| crystal | symmetry | system | method | remark | result | expt. |
|---|---|---|---|---|---|---|
| TiVO4 | Cmmm, no. 65 | -3% uniaxial deformation along [010] | RPBE | - | N(E) within ~0.2 eV of EF 0.601 states/eV per atom; spin polarization near the Fermi level 99.98 %; largest single-site spin moment (m_max) 0.963 μ_B | - |
| LaRhGa3 | I4mm, no. 107 | - | r2SCAN meta-GGA | - | N(E) within ~0.2 eV of EF 0.562 states/eV per atom | - |
| Ba2SrZr3O9 | P4/mmm, no. 123 | - | DFT (PBEsol) | - | effective mass of electrons 0.49 m0 | - |
| GaAlO3 | R3m | on the lattice of InAlO3 | HSE06 hybrid DFT | - | theoretical minimum direct band gap 3.222 eV | GaAlO3 (alloy, R-3c): band gap = 6.45 eV (film, XPS energy-loss onset) |
| Li3N | P6/mmm, no. 191 | (0001) in-plane biaxial strain of +2% | r2SCAN meta-GGA | - | static εr 10.6 | unstrained Li3N (P6/mmm): static permittivity = 10.5 (in the basal plane, infrared reflectivity) |
| Sc8AlInN10 | R-3m, no. 166 | - | DFT (PBE) | - | mass per unit volume 4.674 g cm⁻³; avg. NN distance rNN 2.240 Å; cell parameter a 3.191 Å; unit-cell edge length c 77.51 Å; mean distance d_avg of the 6 nearest atoms from the In site 2.316 Å | - |
| Mo | Im-3m | - | r2SCAN+rVV10 | - | cell volume per atom 15.6 Å³/atom | volume = 15.58 Å³/atom (diffraction) |
| Ni3Sn3In | Cm, no. 8 | - | SevenNet-0 (machine-learned potential) | - | cell volume per atom 18.3 Å³/atom | - |
| zinc-blende BP | F-43m | - | PBEsol+D3 | - | bulk modulus B0 163 GPa | bulk modulus = 172 GPa |
| Y2Tl5In | I4/mmm, no. 139 | - | DFT (PBE) | - | E_form -0.26 eV per atom | - |
| HfZr2SnS8 | C2/m | - | PET-OMAD-S+D3(BJ) (machine-learned potential) | - | cell volume per atom 21.4 Å³/atom | - |
| Sr2GaTaO6 | C2/m | - | SCAN | doubtful: it includes the strain energy of another functional's geometry | E_form -3.08 eV per atom | - |